With HSE06, we obtain for the (100) GeO6V2 surface (No. 12) (slab thickness = 6.9 Å) a largest on-site spin moment of 0.866 μB. With AM05, we obtain for the Mn_Nb defect in rhombohedral potassium niobate (No. 160) (1/7 substitution) a largest on-site spin moment of 2.539 μB. Calculations on the (010) Ca2CoO6Te surface (No. 14) (slab thickness = 11.2 Å) with WC yield a largest on-site spin moment of 2.775 μB. With MS1, we obtain for the Se_Cl defect in Cs2PuCl6 (dicesium hexachloroplutonate) (No. 164) (1/18 substitution) (remark: doubtful: the cells may be in different spin or electronic states, so their differences needn't come from the stated change) a largest on-site spin moment of 4.194 μB. Calculations on CrAsO4 (Pnma) with r2SCAN+rVV10 yield a largest on-site spin moment of 2.535 μB. Calculations on the (010) surface plane of indium manganese zirconium sulfide (In2MnZr2S6) (No. 12) (slab thickness = 16.3 Å) with HISS (remark: not the ground state) yield a largest on-site spin moment of 4.585 μB. With BEEF-vdW, we obtain for BrC2CsN2Ni (No. 139) a largest on-site spin moment of 1.499 μB. Calculations on a (11-20) thin film of gadolinium copper oxide (GdCuO2) (≈7-Å-thick layer with the outermost Gd substituted by Ga, indices in the ordered crystal's lattice basis) with r2SCAN yield a largest on-site spin moment of 6.921 μB. With LDA+U, we obtain for BrCl2MnRb (No. 140) a largest on-site spin moment of 4.512 μB. With PBEsol, we obtain for the (100) surface plane of cesium vanadium fluoride (Cs2VF4) (No. 139) (slab thickness = 8.5 Å) (remark: not the ground state) a largest on-site spin moment of 2.322 μB. With HSE06, we obtain for hafnium titanium vanadium oxide (HfTiV2O8) (No. 65) a largest on-site spin moment of 0.881 μB. Calculations on β-nickel oxalate with PBEsol (remark: not the ground state) yield a largest on-site spin moment of 1.605 μB. With rVV10, we obtain for a neutral Br vacancy in NbOBrI2 (C2/m) (30-atom cell) (remark: doubtful: differences from other cells or methods may come from unequal k-meshes, smearings or other settings) a largest on-site spin moment of 0.255 μB. With HSEsol, we obtain for Cu4NiSi2S7 (P1) a largest on-site spin moment of 1.427 μB. With TASK, we obtain for BaMnS2O8 (R-3) a largest on-site spin moment of 4.689 μB. In the lab, NiTa2O6 (P42/mnm) shows an ordered moment of 1.93 μB (tri-rutile, for Ni, 2 K, neutron powder diffraction). With r2SCAN, we obtain for trirutile-type nickel tantalate a largest on-site spin moment of 1.677 μB. With r2SCAN, we obtain for calcium vanadium oxide (CaV2O5) (No. 59) (remark: not the ground state) a largest on-site spin moment of 0.780 μB. With PBEsol, we obtain for Gd2NCl3 (Pbcn) a largest on-site spin moment of 6.843 μB. With HSE06, we obtain for the (100) surface plane of gadolinium osmium silicide (GdOs2Si2) (No. 139) (slab thickness = 4.1 Å) (remark: doubtful: the result may have an error that comes from the set-up or the analysis) a largest on-site spin moment of 7.024 μB. Calculations on In substituting for Pb in Rb2CdPb (Cmcm) (1 in 8) with r2SCAN+rVV10 (remark: doubtful: the result may have an error that comes from the set-up or the analysis) yield a largest on-site spin moment of 0.136 μB. Calculations on the Fe_Rh defect in potassium rhodium oxide (K4RhO5) (No. 79) (1/4 substitution) with PBEsol yield a largest on-site spin moment of 2.053 μB. With WC, we obtain for ilmenite-type sodium manganese trichloride a largest on-site spin moment of 4.361 μB. With LDA, we obtain for F2MgMn2O8P2 (No. 2) a largest on-site spin moment of 3.541 μB. With HSE06, we obtain for Ba3CaRu4O12 (Amm2) a largest on-site spin moment of 1.408 μB.